At the HSE06 level, orthorhombic germanium selenide shows a theoretical minimum direct energy gap of 1.43 eV. In the lab, it shows a smallest direct gap of 1.21 eV (orthorhombic layered, 300 K, photoreflectance).

According to r²SCAN, TiNb$_{2}$Al in P4$_{2}$/mmc has a maximum local moment m$_{max}$ of 0.35 Bohr magnetons, a spontaneous magnetization of 0.00 T, an abs((N_↑ − N_↓)/(N_↑ + N_↓)) at E$_{F}$ of 0.00 % and an energy of the lowest non-ferromagnetic order relative to the ferromagnetic state of -4 meV per magnetic atom.

At the r²SCAN level, Hf$_{3}$TaBe$_{4}$Ge$_{4}$ (01-14) in P-3m1 shows a WF of 4.47 eV.

According to r²SCAN, La$_{2}$Pd$_{10}$PtGa$_{3}$Th$_{4}$O$_{10}$ in Cmcm has a net spin moment of 0.00 μ_B/atom.

According to phonons at Γ and the response to a field (r²SCAN+rVV10), palladium disulfide in C2/c (temperature: 600, carriers: electrons, doping: 19) has a relative permittivity ε$_{r}$ (static, AMSET input) of 18.7 and an effective polar-optical-phonon (POP) energy of 22 meV.

According to HSE06, CaTa$_{3}$ON$_{5}$ in Ama2 has a theoretical energy gap of 2.13 eV.

At the r²SCAN level, Sc$_{20}$Zr$_{7}$N$_{26}$ in Fm-3m shows a cell volume per atom of 11.8 Å³/atom.

At the r²SCAN level, Mg$_{2}$Hf(CN$_{2}$)N$_{2}$ in P-3m1 shows a cell volume per atom of 10.9 Å³/atom.

According to r²SCAN, Ni$_{11}$BeGe$_{4}$ in I4/mmm has a crystal density of 8.99 g/cm³, a decomposition energy (negative if stable) of 36 meV atom⁻¹, an atomisation energy per atom of 4.63 eV/atom and a DOS at the Fermi level of 0.40 per eV per atom.

According to r²SCAN+U, Cs$_{7}$Cu$_{7}$O$_{12}$(O$_{2}$)$_{2}$ (001) in P-1 has a valence band maximum below the vacuum level of 4.88 eV.

According to HSE06, HgGe6SiSbAs in Imm2 has a theoretical energy gap of 0.00 eV.

At the r²SCAN level, Sc$_{2}$MgTiB$_{4}$N$_{2}$ in R-3m shows a crystal density of 3.87 g/cm³, a decomposition energy (negative if stable) of 84 meV atom⁻¹, an atomisation energy per atom of 6.08 eV/atom and a DOS at the Fermi level of 0.09 per eV per atom.

At the r²SCAN+rVV10 level, BaPt$_{3}$Zn$_{2}$ (041) in Cmmm shows a surface formation energy of 1.30 J/m².

At the HSE06 level, ZnInAl3As4Se in P1 shows a theoretical minimum direct energy gap of 1.90 eV, a theoretical band gap including spin-orbit coupling of 1.79 eV, a crystal density of 4.43 g/cm³ and a decomposition energy (negative if stable) of 11 meV atom⁻¹.

At the r²SCAN's bands fitted to HSE06's (with spin-orbit coupling) level, Sr4BiAsO in I4mm shows an E$_{g}$ of the adopted band structure in HSE06 with spin-orbit interaction of 1.22 eV.

According to r²SCAN, CaY$_{3}$O$_{2}$N$_{2}$ in C2/m has a net spin moment of 0.00 μ_B/atom.